First-principles data

Compound; Symmetry; Case; Theory; Result; lab value
Sn3GeS8; -; 2D sheet, uniaxial Δa/a_0 = +2%, with a the shortest lattice vector; GGA-PBEsol; "a 3.652 Å; b lattice parameter 12.35 Å; mean nearest-neighbour (NN) spacing 2.501 Å; thickness between the outermost atoms 3.022 Å; shortest S–X distance (X in the first shell) 2.389 Å; d_max from S to its first coordination shell 2.573 Å"; -
SnBi2CoO6; R3; -; GGA-PBEsol; "a 5.695 Å; unit-cell parameter c 13.96 Å; density 8.787 g/cm^3; mean nearest-neighbour (NN) spacing 2.099 Å"; -
Bi3Tl2LiSe6; C2/m; (010) biaxial strain, ε = +1.5%; GGA-PBE; "a 14.95 Å; b lattice parameter 4.228 Å; unit-cell parameter c 12.55 Å; density 7.121 g/cm^3; mean nearest-neighbour (NN) spacing 2.982 Å; shortest Tl–X distance (X in the first shell) 3.207 Å"; -
CoAuLa2Sb4; P-4m2; (001) biaxial strain, ε = +0.75%; DFT-LDA; "a 4.373 Å; unit-cell parameter c 10.10 Å; density 8.781 g/cm^3; mean nearest-neighbour (NN) spacing 2.924 Å; shortest Sb–X distance (X in the first shell) 2.684 Å; d_max from Sb to its first coordination shell 3.347 Å"; -
Ni2CoHfSi4; Pm; -; GGA-PBE; "a 5.016 Å; b lattice parameter 3.447 Å; unit-cell parameter c 6.603 Å; density 7.043 g/cm^3; mean nearest-neighbour (NN) spacing 2.352 Å; angle β between the conventional lattice vectors a and c 105.3 deg"; -
Fe4CrLi5O10; R-3m; -; PBE+U; "a 2.977 Å; unit-cell parameter c 73.18 Å"; -
PtTe; R-3m; (0001) biaxial strain, ε = +1%; rev-vdW-DF2; "a 4.026 Å; unit-cell parameter c 19.95 Å; density 11.48 g/cm^3; mean nearest-neighbour (NN) spacing 2.630 Å; shortest Te–X distance (X in the first shell) 2.630 Å; d_max from Te to its first coordination shell 2.630 Å"; unstrained PtTe (R-3m): a = 3.958, c = 19.819 Å (295 K, powder X-ray diffraction)
VFeCa4O8; Cmmm; -; PBE+U; "a 5.392 Å; b lattice parameter 11.97 Å; unit-cell parameter c 5.399 Å"; -
Hf3ZrN2; Amm2; -; GGA-PBEsol; "a 3.235 Å; b lattice parameter 7.473 Å; unit-cell parameter c 7.544 Å; density 11.92 g/cm^3; mean nearest-neighbour (NN) spacing 2.217 Å"; -
TiHfB4; P6/mmm; -; r²SCAN; "a 3.083 Å; unit-cell parameter c 6.709 Å; density 8.106 g/cm^3; mean nearest-neighbour (NN) spacing 2.002 Å; shortest B–X distance (X in the first shell) 1.780 Å; d_max from B to its first coordination shell 1.780 Å"; -
CdY2Te4; Fd-3m; under an applied pressure of 1.5 GPa; DFT-LDA; "a 12.16 Å; density 5.913 g/cm^3; mean nearest-neighbour (NN) spacing 2.801 Å; Te-site bond length averaged over the 4 nearest neighbours 2.922 Å"; -
Sn3Si4C3Ge4; R3m; under an applied pressure of 6 GPa; r2SCAN+rVV10; "a 3.215 Å; unit-cell parameter c 79.44 Å; density 5.570 g/cm^3; mean nearest-neighbour (NN) spacing 2.180 Å; shortest Ge–X distance (X in the first shell) 2.321 Å; d_max from Ge to its first coordination shell 2.642 Å"; -
PdCo8Fe3; P2/m; (010) biaxial strain, ε = -1%; GGA-PBEsol; "a 4.952 Å; b lattice parameter 3.559 Å; unit-cell parameter c 7.824 Å; density 9.462 g/cm^3; mean nearest-neighbour (NN) spacing 2.417 Å; shortest Pd–X distance (X in the first shell) 2.476 Å"; -
Zn2PCl; P3m1; (0001) biaxial strain, ε = -1.2%; PBE+D3(BJ); "a 3.913 Å; unit-cell parameter c 6.554 Å; density 3.768 g/cm^3; mean nearest-neighbour (NN) spacing 2.330 Å; shortest Cl–X distance (X in the first shell) 2.537 Å; d_max from Cl to its first coordination shell 2.537 Å"; -
arsenous iodide; R-3; under an applied pressure of 1.5 GPa; r2SCAN+D3(BJ); "a 6.985 Å; unit-cell parameter c 19.59 Å; density 5.485 g/cm^3; mean nearest-neighbour (NN) spacing 2.772 Å; shortest As–X distance (X in the first shell) 2.772 Å"; "AsI3 (BiI3 type, R-3) at ambient pressure: a = 7.187 Å; AsI3 (hexagonal, R-3) at ambient pressure: density = 4.73 g/cm³ (298 K)"
Ni2DySb2; P4/nmm; -; GGA-PBE; "a 4.398 Å; unit-cell parameter c 10.05 Å"; -